Simulation summary

Within HSEsol+SOC, rhombohedral strontium stannate (R-3) is found to have a computed electronic band gap of 4.63 eV. Experimentally, SrSnO3 (Pnma) has a band gap of 3.9 eV (powder, 295 K, UV-Vis-NIR reflectance).